Simulation summary

tetragonal Al4IrNiCo2 (space group P4/mmm), 1 + 1 superlattice by PET-OMat-S (machine-learned potential) → volume 12.3 Å³ per atom
tetragonal Cd4S2TeSe (space group P-4m2), 2 + 2 superlattice by Stillinger-Weber (force field) → volume 27.6 Å³ per atom
tetragonal RhPd (space group P4/mmm), 1 + 1 superlattice by PET-OMAD-S (machine-learned potential) → volume 14.0 Å³ per atom
hcp platinum (space group P6_3/mmc) by PBEsol → volume 15.1 Å³ per atom [lab value: Pt (Fm-3m): volume = 15.08 Å³/atom (diffraction)]
trigonal NiCoAsP (space group P3m1), 3 + 3 superlattice by PBE → volume 13.2 Å³ per atom
tetragonal GdGeSn (space group I-4m2) by MACE-MPA-0 (machine-learned potential) → volume 25.7 Å³ per atom
tetragonal AgAl (space group P4/mmm), 1 + 1 superlattice by PBE → volume 17.0 Å³ per atom [lab value: AgAl (R-3m): volume = 17.18 Å³/atom (diffraction)]
orthorhombic AuNaO (space group Cmme) by SevenNet-l3i5 (machine-learned potential) → volume 19.6 Å³ per atom
orthorhombic Nb2VTaAs2P2 (space group Pmn2_1), 2 + 2 superlattice by PBE → volume 16.4 Å³ per atom
trigonal GaIn2P2Sb (space group P3m1) by PBEsol → volume 26.4 Å³ per atom
monoclinic Sn2TeSSe2 (space group Cm), 1 + 1 superlattice by PBE+D3(BJ) → volume 26.3 Å³ per atom
antifluorite Na2Se (space group Fm-3m) by r2SCAN → volume 25.9 Å³ per atom [lab value: volume = 26.31 Å³/atom (diffraction)]